DFT results

According to HISS+SOC, orthorhombic NbIr in Cmcm, orthorhombic has a D(E) averaged from about 0.2 eV below to about 0.2 eV above EF of 0.491 states/eV per atom and a Fermi velocity averaged over the Fermi surface of 4.451 10⁵ m/s. At the r2SCAN level, trigonal HgCd2SSe2 in P3m1, trigonal shows an enthalpy of formation of -0.60 eV atom⁻¹. At the rVV10 level, Ge2S3Se in Pm shows an enthalpy of formation of -0.23 eV atom⁻¹. At the optB88-vdW level, SnGe2SSeTe in Cm shows a mean atomic volume of 27.5 A^3/atom. According to TASK, SiSn in Pnnm has a computed band gap of 0.77 eV. At the LDA level, monoclinic In2GaAlSb4 in Pm, monoclinic (remark: without LO-TO splitting) shows a highest-frequency Γ mode without LO–TO splitting of 312 cm-1. According to MACE-MPA-0+D3(BJ) (machine-learned potential), rhombohedral CaZn2WO6 in R3, rhombohedral has a mean atomic volume of 12.2 A^3/atom. According to PBEsol, tetragonal BaZn4Ge2Si in P4/mmm, tetragonal has a mass per unit volume of 6.210 g cm⁻³, an average nearest-neighbour interatomic distance of 2.667 Å, an a of 4.451 Å, a unit-cell parameter c of 7.722 Å and an average Zn-site bond length (4 nearest neighbors) of 2.575 Å. At the DD-PBE0 level, orthorhombic Rb2AuBi in Cmcm, orthorhombic shows a computed lowest direct bandgap of 1.409 eV. At the PBEsol level, cubic CoRh2In in Fm-3m, cubic shows a stiffness matrix element C12 of 187.6 GPa, a stiffness matrix element C44 of 86.08 GPa, a largest on-site spin moment of 2.023 Bohr magnetons, a Voigt-Reuss-Hill Poisson ratio ν_VRH of 0.387, a longitudinal wave speed cL in a polycrystal of 4.933 km s⁻¹ and an aggregate shear-wave velocity VS of 2.115 km s⁻¹. According to PBEsol, rhombohedral ordered Ba0.25Ca0.75Ge2 in R32, rhombohedral has an enthalpy of formation of -0.44 eV atom⁻¹. At the r2SCAN+D3(BJ) level, tetragonal Ca4AsSbO in I4mm, tetragonal (under biaxial strain of +1.6% in the (100) plane) shows a mean atomic volume of 24.4 A^3/atom. At the PET-OMat-S (machine-learned potential) level, tetragonal SrAuCuGe2 in I-4m2, tetragonal (under biaxial strain of +1.5% in the (001) plane) shows a strain energy per atom of 2.640 meV per atom and an average in-plane stress (σxx + σyy)/2 (tensile > 0) of 1.295 GPa. At the revTPSS level, cubic La4InAgS8 in F-43m, cubic (remark: doubtful: it includes the strain energy of another functional's geometry) shows an energy of mixing ΔE_mix (reference states: La5AgS8 and In5AgS8, both in space group F-43m) of 21.08 meV per atom. At the HSE06 level, MgScGa in P63/mmc shows a D(E) averaged from about 0.2 eV below to about 0.2 eV above EF of 0.156 states/eV per atom. At the PET-MAD-S 1.6+D3(BJ) (machine-learned potential) level, Rb2HfCl2Br4 in C2/m (remark: without LO-TO splitting) shows a highest-frequency Γ mode without LO–TO splitting of 302 cm-1. At the PBEsol level, rhombohedral V2GaC in R-3m, rhombohedral shows a lowest zone-center optical phonon frequency (negative if imaginary) of 131.2 cm-1, a phonon-induced electrical resistivity parallel to the basal plane at room temperature of 19.91 μΩ cm, a c-axis ρe-ph at room temperature of 20.18 μΩ cm, an electron-phonon coupling constant λ of 0.325 and an electronic MFP λe (T = 300 K) of 6.477 nm. According to PET-MAD-S 1.6 (machine-learned potential), La4S2TeSeH4 in C2/m (+0.8% biaxial strain in the (001) plane) has a strain energy per atom of 1.204 meV per atom and an average in-plane stress (σxx + σyy)/2 (tensile > 0) of 1.163 GPa. At the MACE-MPA-0 (machine-learned potential) level, tetragonal V2W in I4/mmm, tetragonal shows a shear modulus (VRH average) of 66.50 GPa, a Young's modulus (Voigt–Reuss–Hill average) of 182.2 GPa, a stiffness matrix element C11 of 377.4 GPa, a stiffness matrix element C12 of 163.0 GPa, a stiffness matrix element C13 of 168.9 GPa and a stiffness matrix element C33 of 351.4 GPa. At the r2SCAN+D3(BJ) level, orthorhombic CaMgSn2O6 in Imm2, orthorhombic shows a computed lowest direct bandgap of 2.770 eV. At the HSE06 level, orthorhombic Ga3AlPAs3 in Pmm2, orthorhombic ((001) plane strained biaxially by +1.5%, remaining dimensions unchanged) shows a computed band gap of 1.71 eV. At the HSE06 level, monoclinic BaSrAg2Se3 in Cm, monoclinic shows a mean atomic volume of 27.4 A^3/atom. According to SevenNet-l3i5 (machine-learned potential), tetragonal YCuGa5 in P4/mmm, tetragonal has a stiffness matrix element C44 of 24.36 GPa, a Voigt-Reuss-Hill Poisson ratio ν_VRH of 0.370, a longitudinal wave speed cL in a polycrystal of 3.988 km s⁻¹, an aggregate shear-wave velocity VS of 1.810 km s⁻¹ and an elastic Debye temperature θD of 230.9 K. At the HSE06+BSE level, orthorhombic H5NI2 in Imm2, orthorhombic shows a binding energy of the lowest zero-momentum exciton of 1.007 eV, an energy of the lowest optically active exciton of 3.721 eV and a refractive index at 589 nm including excitonic effects of 2.080. At the MACE-MPA-0 (machine-learned potential) level, triclinic Sn4Ge2Si3C3 in P1, triclinic shows an enthalpy of formation of 0.57 eV atom⁻¹. At the PBEsol level, triclinic CaBr2Cl2 in P-1, triclinic shows a mean atomic volume of 28.8 A^3/atom. At the r2SCAN level, tetragonal K2OsO2Br4 in I4/mmm, tetragonal shows a computed band gap of 2.01 eV. According to PBEsol on HSE06 bands + spin-orbit coupling, GeSi3 in Pmmn (+1.5% biaxial strain in the (001) plane) (remark: doubtful) has an electron mobility averaged over all directions at room temperature of 2228 cm2/V·s, an average in-plane electron mobility at room temperature (strain plane) of 3098 cm2/V·s, a μn (300 K, normal to strain plane) of 487.4 cm2/V·s, a direction-averaged hole drift mobility at room temperature of 5202 cm2/V·s, a mean μp within the strained plane at room temperature of 4685 cm2/V·s and a hole drift mobility perpendicular to the plane of strain (T = 300 K) of 6236 cm2/V·s. According to r2SCAN+rVV10, Sn2CdO2Cl2 in C2/m (on the lattice of Sn2ZnO2Cl2) (remark: without LO-TO splitting) has a highest-frequency Γ mode without LO–TO splitting of 521 cm-1. According to r2SCAN+rVV10, CdI2-type HfSe2 (+1% uniaxial strain parallel to [0001]) has a strain energy per atom of 0.229 meV per atom and a tension-positive uniaxial stress of 0.320 GPa. According to r2SCAN, orthorhombic GaAlNP in Pmc2_1, orthorhombic has a computed lowest direct bandgap of 0.702 eV. According to rev-vdW-DF2, monoclinic MgGeO3 in P2_1/m, monoclinic has a computed lowest direct bandgap of 3.169 eV. When MgGeO3 (Pbca) is measured, the optical gap is 5.68 eV (polycrystal, 295 K, diffuse reflectance).